First-principles data

Within PET-OMat-S (machine-learned potential), Pb₄CoMn₃Y₂ [P-4m2] (remark: not the ground state) is found to have an average volume per atom of 22.9 Å³ per atom.
BiSnAu₂ [P3m1] (at the lattice parameters of Cu₂SnBi) was studied in GGA-PBEsol, where its DOS within ~0.4 eV of E_F equals 0.338 states/eV per atom.
InAl7As7P [Cm] (at 4 GPa) was studied in GGA-PBEsol, where its average volume per atom equals 22.1 Å³ per atom.
Ce2O3 [P-3m1] was studied in HSE, where its total magnetic moment per atom equals 0.40 Bohr magnetons per atom.
CdBiSeS [R3m] was studied in r²SCAN, where its volumetric mass density equals 7.194 g/cm3, its average distance from each atom to its closest neighbor equals 2.890 angstrom, its unit cell dimension a equals 4.173 angstrom, its lattice constant c equals 19.86 angstrom and its average distance from the Cd site to its 6 nearest neighbors equals 2.900 angstrom.
Sn₄Pd₂CaSrSi₂ [C2] was studied in r2SCAN-L, where its DOS within ~0.2 eV of E_F equals 0.358 states/eV per atom.
Within DFT-LDA, MnTe₅ [Cmmm] (remark: not the ground state; doubtful) is found to have a magnetocrystalline anisotropy energy (positive for an easy axis) of 0.067 meV atom⁻¹.
Within HSE12s, WMnPbO₆ [P312] (parallel spin configuration) is found to have a total magnetic moment per atom of 0.33 Bohr magnetons per atom.
Within GGA-PBEsol, SbGaO₃ [Cm] is found to have a bulk modulus K of 81 GPa.
ZnAg₃ [Fm-3m] (at the lattice parameters of Li₃Zn) was studied in HSE, where its theoretical energy gap equals 0.00 eV.
Within HSE, CsRbK4Br6 [C2/m] is found to have a theoretical minimum direct band gap of 5.442 eV.
PbCo₂Mn [Fm-3m] was studied in OFR2, where its average volume per atom equals 13.6 Å³ per atom.
PbInYCl₆ [P312] was studied in SevenNet-0 (machine-learned potential), where its polycrystalline shear modulus in the Voigt-Reuss-Hill approximation equals 4.50 GPa, its Hill-averaged Young's modulus equals 12.40 GPa, its elastic stiffness coefficient c11 equals 28.67 GPa, its elastic stiffness coefficient c12 equals 21.18 GPa, its elastic stiffness coefficient c13 equals 12.31 GPa and its elastic stiffness coefficient c33 equals 15.88 GPa.
Ag [Im-3m] (at 2 GPa) was studied in GGA-PBEsol, where its DOS within ~0.2 eV of E_F equals 0.275 states/eV per atom, its mean magnitude of the group velocity on the Fermi surface equals 13.85 10⁵ m/s, its elastic stiffness coefficient c11 equals 119.8 GPa, its elastic stiffness coefficient c12 equals 130.7 GPa and its elastic stiffness coefficient c44 equals 76.31 GPa.
Within HSE, GdRbS₂ [P6₃/mmc] is found to have a total magnetic moment per atom of 1.75 Bohr magnetons per atom.
Within PET-MAD-S 1.6 (machine-learned potential), Pb₂Li₂Se₃ [C2/m] is found to have a lowest q = 0 optical phonon frequency ν_opt (minus sign if imaginary) of 41.63 1/cm.
Within HSEsol, a free-standing 2D crystal of SnGeBi₄Se₈ is found to have a theoretical minimum direct band gap of 0.478 eV.
Within r²SCAN, Fe₂MoMnAs₄ [Pm] is found to have a formation energy from the elements of -0.20 eV per atom.
Within MS-B86bl, Sn₃SeTe₂ [I4/mmm] (+1% [001] uniaxial strain) is found to have an E_strain of 1.123 meV atom⁻¹ and a uniaxial stress (tension positive) of 1.165 GPa.
Within DD-RSH-CAM, UK₂O₄ [I4/mmm] is found to have a theoretical energy gap of 6.36 eV.
AlMg₂NaSeS₃ [Cm] was studied in GGA-PBEsol, where its theoretical minimum direct band gap equals 3.008 eV.
Within BEEF-vdW, InScMgSiO₆ [R3] is found to have an effective mass of electrons of 0.42 mₑ.
Within SCC-DFTB+LJ (tight binding), C16H8N2 [P-1] (at 4 GPa) (remark: doubtful) is found to have an effective mass of electrons of 4.93 mₑ.
C₁₀H₁₀Cl₂HgN₆O₂ [P-1] was studied in r2SCAN+D3(BJ)-ATM, where its average volume per atom equals 11.0 Å³ per atom. Experiment gives it a volume of 11.54 Å³/atom (298 K, diffraction).
CuZn₂Gd₂ [C2/m] was studied in r²SCAN (remark: doubtful: it relaxed to a cell whose proportions differ from the given one's by over 8%), where its total magnetic moment per atom equals 3.25 Bohr magnetons per atom.
Within r2SCAN+SOC, AgTaHf [P4/nmm] is found to have a DOS within ~0.2 eV of E_F of 0.807 states/eV per atom.
C₆H₂₀Cl₂N₂O₁₀ [C2/c] (under 3 GPa pressure) was studied in rVV10, where its average volume per atom equals 7.6 Å³ per atom. In experiments on C6H20Cl2N2O10 (C2/c) at ambient pressure, the volume is 8.63 Å³/atom (150 K, diffraction).
SnFeRuZr [F-43m] was studied in BLYP, where its DOS within ~0.4 eV of E_F equals 0.383 states/eV per atom.
MoFeGa [Imm2] (spins up-up-down) was studied in GGA-PBEsol, where its DOS within ~0.4 eV of E_F equals 0.732 states/eV per atom, its maximum local spin moment equals 0.000 Bohr magnetons and its energy relative to the FM-initialized state equals 0.000 meV per Fe atom.
NiLaCd₂ [Cmcm] was studied in GGA-PBEsol, where its average volume per atom equals 20.9 Å³ per atom.
PtCs₂I₆ [Fm-3m] (under biaxial strain of +1.5% in the (111) plane) was studied in HSE06@PBE, where its theoretical energy gap equals 1.32 eV. In experiments on unstrained PtCs2I6 (Fm-3m), the optical gap is 1.3 eV (powder, UV-vis-NIR with integrating sphere).
HgGeBi₂ [I-42d] (-1.6% [110] uniaxial strain) was studied in GGA-PBEsol, where its DOS within ~0.2 eV of E_F equals 0.188 states/eV per atom, its E_strain equals 1.212 meV atom⁻¹ and its uniaxial stress (tension positive) equals -0.622 GPa.